Simulation summary

We ran DFT (PBE) on HfNb$_3$Si$_2$C$_6$ (space group #156) and found that its cell volume per atom is 13.3 Å³ per atom.

We ran DFT (PBE) on ordered Hf$_{0.75}$Ti$_{0.25}$O$_2$ (space group #25) and found that its cell volume per atom is 11.0 Å³ per atom.

We ran MACE-MPA-0 (machine-learned potential) on Ba$_2$CdHgS$_4$ (space group #31) and found that its cell volume per atom is 28.8 Å³ per atom.

We ran DFT (PBEsol) on CuHfTiBi$_3$ (space group #25) and found that its density of electronic states g(E) within roughly 0.2 eV on either side of the Fermi level is 0.709 states/eV per atom.

When ScInGaAlN$_4$ (space group #1) (P1 atomic arrangement with 67% mixed pairs) is calculated with DFT (PBE), the ρ is 4.948 g cm⁻³, the average distance from each atom to its closest neighbor is 1.977 Å, the a-axis length is 6.303 Å, the unit-cell parameter b is 6.784 Å and the lattice constant c is 8.561 Å.

We ran PET-OMat-S (machine-learned potential) on ordered Na$_{0.5}$Li$_{0.5}$Cl (space group #123) and found that its shear modulus (VRH average) is 16.72 GPa, its E$_{VRH}$ is 41.68 GPa, its elastic stiffness constant C$_{11}$ is 49.54 GPa, its elastic stiffness constant C$_{12}$ is 16.64 GPa, its elastic stiffness constant C$_{13}$ is 15.99 GPa and its elastic stiffness constant C$_{33}$ is 50.22 GPa.

When silver chromite (AgCrO$_2$) (space group #12) (in the NaCrO$_2$ lattice) is calculated with rSCAN, the computed band gap is 1.50 eV. Experiment gives unstrained AgCrO2 (R-3m) a band gap of 1.68 eV.

When Pb2SSe (space group P21/m) (+2.4% uniaxial strain along [001]) is calculated with DFT (PBE) (remark: doubtful), the average electron effective mass is 0.15 m₀.

When FeTaN$_2$ (space group #187) is calculated with PET-OMat-S (machine-learned potential), the elastic stiffness constant C$_{44}$ is 13.01 GPa and the Poisson's ratio ν$_H$ in the Hill approximation is 0.372.

When HgZnSe2 (space group P3m1) is calculated with Stillinger-Weber (force field), the elastic stiffness constant C$_{44}$ is 17.40 GPa, the Poisson's ratio ν$_H$ in the Hill approximation is 0.331, the isotropic aggregate V$_P$ is 3.573 km/s, the polycrystalline shear wave velocity is 1.797 km/s and the elastic Debye temperature θ$_D$ is 204.4 K.

We ran DFT (PBEsol) on MnRuNiGe (space group #216) (in the MnCoNiGe lattice) and found that its density of electronic states g(E) within roughly 0.2 eV on either side of the Fermi level is 0.774 states/eV per atom, its avg. Fermi velocity v$_F$ is 2.784 10⁵ m/s, its spin polarization near E$_F$ is -29.07 % and its largest local spin magnetic moment μ$_{spin}$ is 3.125 μB.

When InFeO$_3$ (space group #161) (non-spin-polarized) is calculated with PBE+U, the density of electronic states g(E) within roughly 0.2 eV on either side of the Fermi level is 0.759 states/eV per atom.

We ran DFT (PBE) on NaSnSb (space group #129) (remark: doubtful; without LO-TO splitting) and found that its highest phonon wavenumber at q = 0 (without LO–TO splitting) is 182 cm⁻¹.

When ordered Ga$_{0.6}$Al$_{0.4}$N (space group #160) ((0001)-plane biaxial strain: -0.75%) is calculated with r²SCAN+rVV10, the average electron effective mass is 0.23 m₀.

We ran DFT (PBEsol) on ordered Zr$_{0.5}$Ti$_{0.5}$Ge (space group #51) and found that its largest Ti–ligand distance in the first coordination shell is 3.115 Å.

When quartz-type germania is calculated with PBE+D3(BJ) (remark: doubtful: it includes the strain energy of another functional's geometry), the E$_f$ is -1.63 eV per atom. Measurements on it find a formation enthalpy of -555 kJ/mol, or -1.92 eV/atom (β, trigonal).

We ran PET-MAD-S 1.6 (machine-learned potential) on YPdIn (space group F-43m) and found that its lowest zone-center optical phonon frequency (negative if imaginary) is 117.4 cm⁻¹.

We ran DFT (PBE) on Mn2CoO3 (space group P-3m1) and found that its cell volume per atom is 10.4 Å³ per atom.

When CaTiB$_4$C$_4$ (space group #83) is calculated with MS2 (remark: doubtful: it includes the strain energy of another functional's geometry), the E$_f$ is -0.24 eV per atom.

We ran DFT (r2SCAN) on PdCu$_3$InBi (space group #187) and found that its cell volume per atom is 17.1 Å³ per atom.

We ran PBE+D3(BJ) on Ga$_4$TeSe$_2$S (space group #156) (P3m1 atomic arrangement with 0% mixed pairs) and found that its a-axis length is 3.819 Å, its lattice constant c is 15.86 Å, its ρ is 4.944 g cm⁻³ and its average distance from each atom to its closest neighbor is 2.473 Å.

We ran PBE+D4 on cesium iodide (CsI) (space group #194) (P = 1 GPa) and found that its computed minimum vertical band gap is 4.020 eV. Experiment gives CsI (CsCl type, Pm-3m) at ambient pressure a band gap of 6.1 eV (mostly low-temperature values).

We ran HSE06@PBE on ordered Ge$_{1.5}$Si$_{1.5}$N$_4$ (space group #174) ((0001) plane strained biaxially by +3%, remaining dimensions unchanged) and found that its computed minimum vertical band gap is 3.917 eV.

We ran MEAM (force field) on Mn$_3$Fe$_5$ (space group #35) (P = 6 GPa) and found that its cell volume per atom is 11.5 Å³ per atom.

When BaPbHfZrO6 (space group Pmmm) (-2% uniaxial strain along [010]) is calculated with HSE06@PBE, the computed minimum vertical band gap is 4.786 eV.

When Pb$_2$SnTiO$_6$ (space group #123) is calculated with DFT (PBEsol) (remark: without LO-TO splitting), the highest phonon wavenumber at q = 0 (without LO–TO splitting) is 745 cm⁻¹.

We ran DFT (r2SCAN) on MgZn$_2$Se$_3$ (space group #44) (ε_[001] = +4.5%, uniaxial) and found that its a-axis length is 3.999 Å, its unit-cell parameter b is 12.00 Å, its lattice constant c is 6.028 Å, its ρ is 4.499 g cm⁻³, its average distance from each atom to its closest neighbor is 2.482 Å and its shortest Se nearest-neighbour distance is 2.464 Å.

When theophrastite (H$_2$NiO$_2$) (P = 1 GPa) is calculated with LDA+U, the magnetization M is 0.40 Bohr magnetons per atom.

When Sr2HfNbO6 (space group P4/mmm) is calculated with MACE-MPA-0 (machine-learned potential), the shear modulus (VRH average) is 82.76 GPa, the E$_{VRH}$ is 212.2 GPa, the elastic stiffness constant C$_{11}$ is 330.7 GPa, the elastic stiffness constant C$_{12}$ is 74.92 GPa, the elastic stiffness constant C$_{13}$ is 82.30 GPa and the elastic stiffness constant C$_{33}$ is 318.2 GPa.

We ran DFT (PBE) on Zr$_3$Si$_3$N$_8$ (space group #174) and found that its computed minimum vertical band gap is 2.145 eV.

When rocksalt titanium mononitride is calculated with RPBE (remark: without LO-TO splitting), the highest phonon wavenumber at q = 0 (without LO–TO splitting) is 492 cm⁻¹.

When beta-silicon nitride (P = 4 GPa) is calculated with PET-MAD-S 1.6 (machine-learned potential), the cell volume per atom is 10.2 Å³ per atom. As measured, Si3N4 (P63/m) at ambient pressure has a volume of 10.39 Å³/atom (150 K, diffraction).